DFT results

[DFT-PBE] BaMnPbBi in Imm2: volume per atom = 33.0 Å3/atom
[DFT-PBE] Ba2ZrTiO6 in P4/mmm, +1.5% biaxial strain in the (110) plane: volume per atom = 14.4 Å3/atom
[PBE+U] Ca2CdCo3O6 in Fmmm: volume per atom = 13.5 Å3/atom
[DFT (r2SCAN)] Ru3PtTiSi5 in P4mm: volume per atom = 13.2 Å3/atom
[PET-OMAD-S (machine-learned potential)] InGa3Al2P6 in Cm, +0.8% equibiaxial strain in (100): volume per atom = 21.3 Å3/atom
[PET-OMAD-S+D3(BJ) (machine-learned potential)] ordered AlSe0.5S0.5 in P-6m2: volume per atom = 21.9 Å3/atom
[PET-MAD-S 1.6+D3(BJ) (machine-learned potential)] HfSSe in P3m1: volume per atom = 23.6 Å3/atom
[PET-OMat-S (machine-learned potential)] Fe7O8 in R-3m, -3% uniaxial strain parallel to [0001]: volume per atom = 10.8 Å3/atom
[PET-OMat-S (machine-learned potential)] Li2CuW2O8 in P-1, -3% uniaxial strain parallel to [100]: volume per atom = 11.1 Å3/atom; vs lab value: unstrained Li2CuW2O8 (P-1): volume 10.64 Å³/atom (diffraction)
[DFT-PBEsol] MgHg3O4 in Pm: volume per atom = 16.0 Å3/atom
[SevenNet-l3i5 (machine-learned potential)] ScIn2AlO6 in R3: volume per atom = 11.7 Å3/atom
[DFT-PBEsol] SrRuO3 in I4/mcm, +0.5% equibiaxial strain in (110): volume per atom = 12.0 Å3/atom; vs lab value: unstrained SrRuO3 (Pnma): volume 12.08 Å³/atom (diffraction)
[DFT (LDA)] TaNbN2 in P-6m2: volume per atom = 10.4 Å3/atom
[DFT-PBE] quadruple perovskite SrCu3Ru4O12: volume per atom = 10.5 Å3/atom
[SevenNet-0 (machine-learned potential)] Ti5Cr2N7 in C2/m, C2/m atomic arrangement with 38% mixed pairs: volume per atom = 9.4 Å3/atom
[DFT (r2SCAN)] Ga4N2PAs in I-42m: volume per atom = 16.0 Å3/atom
[DFT-PBEsol] ScAlO3 in R32: volume per atom = 10.0 Å3/atom; vs lab value: ScAlO3 (Pnma): volume 9.30 Å³/atom (283 K, diffraction)
[DFT-PBEsol] K4CuCrS4 in I222, +1% equibiaxial strain in (001): volume per atom = 25.2 Å3/atom
[DFT-PBE] C5SiN8 in I-4: volume per atom = 7.5 Å3/atom
[PET-OMAD-S (machine-learned potential)] ordered Hf0.5Zr0.5N in C2/m: volume per atom = 11.6 Å3/atom
[SevenNet-l3i5 (machine-learned potential)] Mo3Re7 in P3m1, at p = 5 GPa: volume per atom = 15.2 Å3/atom
[DFT-PBEsol] Sr2HfZrO6 in C2/m: volume per atom = 13.6 Å3/atom
[DFT-PBE] Mg3Cd4O7 in R3m: volume per atom = 14.9 Å3/atom
[SevenNet-l3i5 (machine-learned potential)] Fe5Co4Pt2Ni3 in P4mm, -3% uniaxial strain parallel to [001] (remark: doubtful: it relaxed to a cell whose proportions differ from the given one's by over 8%): volume per atom = 11.9 Å3/atom